Computed values

r2SCAN+D3(BJ) gives rhombohedral KNbO3 ((11-20) biaxial strain, ε = -3%) (remark: doubtful) a hole mass (harmonic mean over directions) of 1.483 m_e.

PET-OMat-S (machine-learned potential) predicts that Cu3PS4 in I-42m has a volume of 17.5 Å³/atom. In experiments on Cu3PS4 (Pmn21), the volume is 17.52 Å³/atom (diffraction).

GW (G0W0@HSE06) predicts that Cu2InBTe4 in I-4 has a calculated band gap of 1.61 eV.

vdW-DF3-opt2 predicts that BiAlO3 in R3m has an electron effective mass of 0.31 m_e.

M06-SX predicts that Ca3ScNSb2 in Immm has a calculated band gap of 0.55 eV.

PET-MAD-S 1.6 (machine-learned potential) predicts that MgAt2 in I-42d (remark: doubtful: it relaxed to a cell whose proportions differ from the given one's by over 8%; without LO-TO splitting) has a highest zone-center phonon of 233 cm-1.

HSE06+D3 gives AlGaS2Se in Cmc21 ((010) biaxial strain, ε = -0.8%) a volume of 20.7 Å³/atom.

rMS-RPBEl predicts that Ca2VO4 in Pbam (magnetic ordering: ferromagnetic) has a magnetic moment of 0.14 μB/atom.

LDA gives BaAu3Cu2 in P6/mmm a calculated band gap of 0.00 eV.

r²SCAN predicts that Mn5Ge2 in C2/c has a density of states within about 0.4 eV of the Fermi level of 0.513 states/eV per atom, a spin polarisation near the Fermi level of -26.52 % and a largest spin moment on one atom of 3.782 μB. In the lab, Mn5Ge2 (κ) shows an ordered moment of 2.18 μB (for Mn, first Mn sublattice).

vdW-DF3-opt1 gives Zr2MoGe2 in P4/mbm ((100) biaxial strain, ε = +2%) a calculated band gap of 0.00 eV.

LDA gives ordered AlP0.8As0.2 in R-3m a calculated band gap of 0.00 eV.

PBEsol gives ordered ScHf2.5Zr0.5N4 in I4/mmm a volume of 11.3 Å³/atom.

HSEsol gives Cr6AlP in Pm-3 a calculated band gap of 0.00 eV.

HSE12s+SOC predicts that Ba4BiO6 in R-3c has a volume of 18.8 Å³/atom.

r2SCAN+D3(BJ) gives Hf2ZrSnS8 in P1 (pressurized to 1 GPa) a hole mass (harmonic mean over directions) of 0.693 m_e.

HSE06 gives In2CoAu3Sn3 in P3m1 (in the In2AgAu3Sn3 lattice) a density of states within about 0.2 eV of the Fermi level of 0.291 states/eV per atom and a largest spin moment on one atom of 2.584 μB.

PBEsol gives In5SiS4 in I4/m a density of 5.655 g/cm³, a mean distance to the nearest neighbour of 2.720 Å, a lattice constant a of 8.811 Å, a lattice constant c of 5.526 Å and a mean distance from the In site to its 6 nearest neighbours of 2.781 Å.

HSE06 predicts that Zn4GeSTe4 in I4mm has a calculated band gap of 0.00 eV.

HSE06+D3(BJ) gives ZnI2 in R-3m a calculated smallest direct gap of 3.056 eV. In the lab, ZnI2 (I41/acd) shows a band gap of 4.75 eV.

MACE-MPA-0 (machine-learned potential) predicts that TaRu6Al5 in Cmmm has a bulk modulus of 219 GPa.

HSE06+D3 predicts that Kr in P63/mmc (uniaxial strain ε = -1% along [1-100]) (remark: without LO-TO splitting) has a highest zone-center phonon of 39 cm-1.

HSE06+D3 gives chalcostibite CuSbS2 in Pnma a volume of 20.4 Å³/atom. In experiments on it, the volume is 20.70 Å³/atom (diffraction).

PBEsol+DMFT gives Ba3ScMn2O9 in P-3m1 (remark: doubtful: the run may have ended in a false, metastable or unconverged electronic or spin state) a calculated band gap of 0.00 eV.